orthorhombic BiGe₃Th₄ (Pmmm), (001) facet
functional: r2SCAN meta-GGA
remark: on the ThGe side of (001), with the saddle 0.10 eV below the gas
ΔE‡_diss from NH₃(g) (r²SCAN): 0.00 eV

orthorhombic Au₃Ir₄PtTi₈Zn₂ (Amm2)
functional: r2SCAN meta-GGA
E_form: -0.66 eV per atom

CuVO3 (C2/c), (110) surface
functional: r²SCAN+U
adsorption energy of H₂O at a cation site: -0.49 eV
adsorption energy of CO at a cation site: -1.14 eV
CO adsorption energy minus H₂O adsorption energy on a metal/metalloid cation: -0.65 eV

monoclinic C₉Sc₄V₆ (P2/m), (102̄) facet
functional: r2SCAN meta-GGA
surface formation energy: 1.35 J m-2

monoclinic C₁₂GeSi₁₁ (Pm)
functional: r²SCAN+rVV10
E_form: -0.26 eV per atom

monoclinic Mn₅O₈ (C2/m)
functional: r²SCAN+U
average volume per atom: 10.5 Å^3/atom
experiment: volume 10.42 Å³/atom (diffraction)

rhombohedral HfPt₆Sn (R3̄m)
functional: r2SCAN meta-GGA
average volume per atom: 16.2 Å^3/atom

triclinic Hf₁₆O₄₈RuZn₁₅ (P1), (111) facet
functional: r2SCAN meta-GGA
remark: perhaps lowered by a distortion
surface formation energy: 1.64 J m-2